crystal; space group; case; expt.; method; volume [Å³/atom]
tetragonal SrCuPb; I41md; -; -; HSEsol; 27.3
tetragonal Sc3MgGa2; P4/mmm; -; -; HSE; 20.0
tetragonal BaCu2Se2; I4/mmm; -; volume 21.52 Å³/atom (diffraction); GGA-PBEsol; 20.6
Cu2AlGaO4; P-6m2; 2 + 2 superlattice; -; PET-MAD-S 1.6 (machine-learned potential); 10.4
cubic Ca2AuBi; Fm-3m; -; -; r2SCANh; 27.2
Zn3S2Te; I-4m2; -; -; LDA; 21.7
orthorhombic HgMg3Te4; Amm2; -; -; LDA; 33.3
AgAl7; P-1; -; -; PET-OMAD-S (machine-learned potential); 16.3
kesterite Ag2ZnSiSe4; -; -; -; GGA-PBEsol; 23.5
rutile-type SiO2; -; -; volume 7.75 Å³/atom (diffraction); LDA; 7.6
Pt2Mo-type VNi2; Immm; -; volume 11.57 Å³/atom (diffraction); MACE-MPA-0 (machine-learned potential); 11.6
monoclinic NaHgSe; C2/m; -; -; GGA-PBEsol; 27.5